With PBEsol, we obtain for tetragonal Al3GaEu [I-4m2, tetragonal] (+2% biaxial strain parallel to (001), zero out-of-plane strain) a net spin moment of 1.38 μB per atom.
With PBEsol, we obtain for tetragonal AgMnAl2 [P4/mmm, tetragonal] (in the Al2MnCu lattice) a net spin moment of 0.34 μB per atom.
With rigid-ion Morse (force field), we obtain for rhombohedral Zn3Mg4O7 [R-3m, rhombohedral] (biaxially strained by +1.2% in the (0001) plane) a volume of 9.5 Å³ per atom.
With Tersoff (force field), we obtain for wurtzite gallium monoarsenide a Voigt–Reuss–Hill shear modulus of 39.21 GPa, a Hill-averaged Young's modulus of 99.88 GPa, a second-order elastic constant C11 of 126.8 GPa, a second-order elastic constant C12 of 46.47 GPa, a second-order elastic constant C13 of 47.43 GPa and a second-order elastic constant C33 of 125.9 GPa. When GaAs (F-43m) is measured, the shear modulus is 46.6 GPa and the Young's modulus is 119 GPa (single crystal).
With PBEsol, we obtain for monoclinic ordered Ge2.5Si0.5N4 [Pm, monoclinic] (biaxially strained by -2.4% in the (001) plane) a volume of 11.7 Å³ per atom.
With LDA, we obtain for monoclinic NiCo2FeB4 [Pm, monoclinic] (biaxially strained by +1% in the (010) plane) a volume of 7.5 Å³ per atom.
Calculations on BiSbSeTe2 [R3m] (+3.6% biaxial strain in the (0001) plane, other dimensions held) with PBE+D3(BJ) yield a strain energy E_s of 23.37 meV per atom and an average of the two in-plane principal stresses (tension taken as positive) of 3.135 GPa.
Calculations on Ca5Bi3 [P63/mcm] with PBEsol yield a formation energy from the elements of -0.90 eV/atom.
Calculations on Ba2ZnS3 [Pnma] (-1.5% biaxial strain in the (001) plane, other dimensions held) with WC yield a conduction-band effective mass of 0.52 m_0.
With r2SCAN, we obtain for trigonal ordered ZnS0.5Se0.5 [P3m1, trigonal] a volume of 21.1 Å³ per atom.
With PBE, we obtain for rutile germanium(IV) oxide [P42/mnm, tetragonal] a Voigt–Reuss–Hill shear modulus of 122.2 GPa, a Hill-averaged Young's modulus of 305.1 GPa, a second-order elastic constant C11 of 257.3 GPa, a second-order elastic constant C12 of 141.6 GPa and a second-order elastic constant C13 of 149.9 GPa. As measured, GeO2 (P42/mnm) has a shear modulus of 150 GPa (tetragonal), a Young's modulus of 378 GPa (tetragonal), a C11 of 337.2 GPa (rutile structure, 298 K), a C12 of 188.2 GPa (rutile structure, 298 K) and a C13 of 187.4 GPa (rutile structure, 298 K).
Calculations on monoclinic MnB2O4 [C2/c, monoclinic] with PBE+U yield a formation energy from the elements of -2.61 eV/atom.
With PBEsol, we obtain for hexagonal CdTe (cadmium(II) telluride) [P63/mmc, hexagonal] a volume of 27.4 Å³ per atom. In experiments on CdTe (F-43m), the volume is 34.01 Å³/atom (diffraction).
With MACE-MPA-0 (machine-learned potential), we obtain for Ru4GeSi3 [R3] (+4.5% uniaxial strain along [0001]) a strain energy E_s of 23.16 meV per atom and an applied uniaxial stress (σ > 0 for tension) of 11.37 GPa.
Calculations on osbornite (titanium(III) nitride) with r²SCAN+rVV10 yield a volume of 9.5 Å³ per atom. Experiment gives it a volume of 9.49 Å³/atom (diffraction).
Calculations on trigonal ordered Mg0.5Zn0.5O [P3m1, trigonal] (biaxially strained by -2% in the (0001) plane) with rigid-ion Morse (force field) yield a volume of 11.7 Å³ per atom.
Calculations on hexagonal Si3P4 [P63/m, hexagonal] (at 0.5 GPa) with PBE yield an a of 9.762 angstrom, a lattice constant c of 3.670 angstrom, a crystallographic density D_x of 2.283 g cm⁻³, an average distance from each atom to its closest neighbor of 2.250 angstrom, a min. Si–1NN distance of 2.246 angstrom and a longest Si bond length in the first coordination shell of 2.258 angstrom.
Calculations on tetragonal PtSr2SO6 [I4/m, tetragonal] with PBE yield a hole effective mass (harmonic mean over directions) of 1.741 m_0.
Calculations on 33R-carborundum with PBEsol yield a theoretical smallest direct gap of 2.998 eV. In experiments on SiC (cubic, F-43m), the smallest direct gap is 6.0 eV (300 K).
With revPBE, we obtain for orthorhombic SnTiPb2O6 [Amm2, orthorhombic] a theoretical smallest direct gap of 2.264 eV.
With PBE, we obtain for orthorhombic ordered Sn0.25Si0.75O2 [Immm, orthorhombic] (biaxially strained by +1.5% in the (010) plane) a strain energy E_s of 7.344 meV per atom and an average of the two in-plane principal stresses (tension taken as positive) of 8.349 GPa.
With PBEsol, we obtain for an ultrathin sheet of ordered W0.5Mo0.5O3 (isotropic in-plane strain of +1.5%) (remark: doubtful) an electron affinity of 6.86 eV.
Calculations on an ultrathin sheet of SnSb2Se2Te2 (uniaxial ε = +3.2% along the shortest lattice translation) with RPBE (remark: doubtful: the gap is so narrow that the bands may be crossed or inverted) yield a theoretical smallest direct gap of 0.390 eV.
Calculations on monoclinic Y2GeSiO7 [Pm, monoclinic] (biaxially strained by -2% in the (001) plane) with PBE yield a volume of 13.3 Å³ per atom.
With PET-OMat-S (machine-learned potential), we obtain for trigonal Mg2EuSb2 [P-3m1, trigonal] (at 6 GPa) a volume of 26.5 Å³ per atom. As measured, Mg2EuSb2 (P-3m1) at ambient pressure has a volume of 29.49 Å³/atom (diffraction).
With PBEsol, we obtain for tetragonal ordered Hf0.5Ti0.5O2 [P-4m2, tetragonal] a theoretical E_g of 2.40 eV. When Hf0.5Ti0.5O2 (orthorhombic, Pbcn) is measured, the optical gap is 3.42 eV (film, annealed, indirect allowed transition, XPS Hf:Ti 0.38:0.62, optical absorption).
With SevenNet-l3i5 (machine-learned potential), we obtain for orthorhombic GeSi2N4 [Imma, orthorhombic] (biaxially strained by +0.8% in the (001) plane) a volume of 9.1 Å³ per atom.
With rVV10, we obtain for trigonal AlCaSiH [P3m1, trigonal] a formation energy from the elements of -0.42 eV/atom.
With LDA, we obtain for cubic rhenium(VI) oxide (under uniaxial strain of -1% in the [001] direction) (remark: doubtful) a D(E) averaged from about 0.2 eV below to about 0.2 eV above E_F of 0.203 states/eV per atom.
With PET-OMat-S (machine-learned potential), we obtain for orthorhombic ordered TiSi0.5Ge0.5 [Pmmm, orthorhombic] a softest optical mode frequency at q = 0 (negative if unstable) of 87.13 1/cm.
Calculations on CdS [P63/mmc] with PBE+D3(BJ) yield a volume of 20.2 Å³ per atom. As measured, CdS (F-43m) has a volume of 24.81 Å³/atom (diffraction).
Calculations on trigonal Al2CS [P3m1, trigonal] (biaxially strained by -2.4% in the (11-20) plane) with PBEsol+D3 yield a volume of 14.7 Å³ per atom.